According to DFT (r2SCAN), Hf3ZrO8 (Cm) has a cell volume per atom of 9.9 Å³ per atom.
At the DFT (r2SCAN) level, a 2D sheet of tin oxide SnO₂ shows a hole effective mass (harmonic mean over directions) of 3.443 m_0 and a mean in-plane stiffness (2D Young's modulus) of 134.8 N/m.
At the DFT (PBEsol) level, the barium scandium oxide Ba₂Sc₂O₅ (P4/mmm) (pressure: 3 GPa) shows an electron effective mass of 0.69 m_0.
At the DFT (PBEsol) level, Pd₄Mn₅ intermetallic (Immm) (remark: not the ground state) shows a lowest zone-center optical phonon frequency (negative if imaginary) of 62.75 cm⁻¹.
At the DFT (PBEsol) level, Nb4Ir4Ga2BiSb (I-4) shows a hole effective mass (harmonic mean over directions) of 0.397 m_0.
At the r2SCAN+D3(BJ) level, C₆H₄N₂O (P2₁/c) (pressure: 0.5 GPa) (remark: doubtful) shows a hole effective mass (harmonic mean over directions) of 3.994 m_0.
According to DFT (PBEsol), Mg₃Be₂Se₄Te (Imm2) has an electron effective mass of 0.41 m_0.
At the DFT (PBEsol) level, Pb₂CaNBi (P4/mmm) shows a DOS within ~0.2 eV of EF of 0.380 states/eV per atom.
According to rVV10, C₃H₁₀Cl₂N₂O₄ (P1̄) has a calculated min. direct gap of 5.356 eV.
At the PET-MAD-S 1.6 (machine-learned potential) level, BaPbSeTe (R3m) shows a cell volume per atom of 35.9 Å³ per atom.
At the B1WC level, the lead molybdenum tungsten oxide Pb₂MoWO₈ (I4̄) (fixed Ba₂MoWO₈ cell) shows a calculated min. direct gap of 4.654 eV.
At the evGW0@PBEsol level, SnGeSi2O8 (Pm) shows a calculated energy gap of 4.96 eV.
At the DFT (LDA) level, the barium magnesium silver phosphide BaMgAg₅P₂ (P4/mmm) (remark: doubtful) shows a DOS within ~0.2 eV of EF of 0.288 states/eV per atom.
At the r2SCAN+SOC level, Pt3Cu2 (R-3m) shows a cell volume per atom of 14.0 Å³ per atom.
According to TPSS, Mg₄Pd₂GaAl intermetallic (P6̄2m) (remark: doubtful: it includes the strain energy of another functional's geometry) has a relative energy vs. P6̄m2 ordering of -2.176 meV per atom.
At the DFT (PBEsol) level, the iron gallium germanide Fe₄GaGe₃ (R3) shows a DOS within ~0.2 eV of EF of 0.837 states/eV per atom, a spin polarization near the Fermi level of -70.70 % and a maximum spin magnetic moment on a single atom of 1.401 μ_B.
As measured, unstrained YNiSb (F-43m) has a volume of 20.96 Å³/atom (diffraction). At the DFT (PBEsol) level, half-Heusler YNiSb ((001) plane strained biaxially by +1.6%) shows a cell volume per atom of 21.0 Å³ per atom.
At the PET-OMat-S (machine-learned potential) level, SnPb₅S₃Te₃ (Cm) shows a lowest zone-center optical phonon frequency (negative if imaginary) of -30.11 cm⁻¹.
According to DFT (PBEsol), the molybdenum chromium antimonide MoCrSb₄ (Cm) ((001) plane strained biaxially by +2.4%) has a calculated energy gap of 0.00 eV.
At the DFT (r2SCAN) level, MgMn₄Ga₃ intermetallic (R3̄m) shows a net spin moment of 1.79 Bohr magnetons per atom.
In experiments on unstrained HgS (α, cinnabar, P3121), a = 4.149, c = 9.495 Å. At the HSE06+D3 level, cinnabar (HgS) ((112̄0) plane strained biaxially by -0.75%) (remark: doubtful: two programs disagree under rev-vdW-DF2) shows a unit cell dimension a of 4.259 Å and a longest Hg–X distance (X = first-shell neighbor) of 2.368 Å.
At the PBEsol+DMFT level, MnNi₅ intermetallic (C2/m) shows a calculated energy gap of 0.00 eV.
According to vdW-DF2, Ni₂CoCuIn₈ intermetallic (P422) has a ΔEf of 0.14 eV atom⁻¹.
At the MACE-MPA-0+D3(BJ) (machine-learned potential) level, C₄H₄Cl₂HgN₂ (C2/c) shows a shear modulus (VRH average) of 5.73 GPa, a Hill-averaged Young's modulus of 15.49 GPa, a Poisson's ratio (Voigt–Reuss–Hill average) of 0.351, a polycrystalline longitudinal elastic wave velocity vl of 2.802 km/s, an aggregate shear-wave velocity VS of 1.341 km/s and an elastic Debye temperature θD of 185.9 K.
At the HSE06@PBE level, SnSi2O6 (C222) (-1.2% biaxial strain in the (001) plane) shows a calculated min. direct gap of 5.179 eV.
According to DFT (r2SCAN), Cu2HgSnSeS2Te (Cm) has an elastic Debye temperature θD of 216.7 K.
According to rVV10, C₆H₁₈Cr₂N₁₂ (R3̄) (pressure: 4 GPa) has a maximum spin magnetic moment on a single atom of 2.628 μ_B.
Measurements on N2 (Pa-3) find an optical gap of 8.5 eV (film, 6 K, VUV absorption). According to DFT (LDA), N (Immm) (pressure: 1.5 GPa) (remark: doubtful: it relaxed to a cell whose proportions differ from the given one's by over 8%) has a calculated energy gap of 5.93 eV.
At the hybrid DFT (HSE06) level, SiO2 (I41/amd) (started as anatase) (remark: doubtful: it includes the strain energy of another functional's geometry) shows a relative energy vs. the I41/amd polymorph of 210.2 meV per atom.
At the MACE-MPA-0 (machine-learned potential) level, MgIrRuNiC (Pmmm) (remark: without LO-TO splitting) shows a highest-frequency Γ mode without LO–TO splitting of 439 cm⁻¹.
At the PBEsol+SOC level, V2Ni3 (Cmcm) shows a net spin moment of 0.28 Bohr magnetons per atom.
According to M06-SX, SnPt₄S₃Se₇ (P3m1) has a calculated energy gap of 0.73 eV.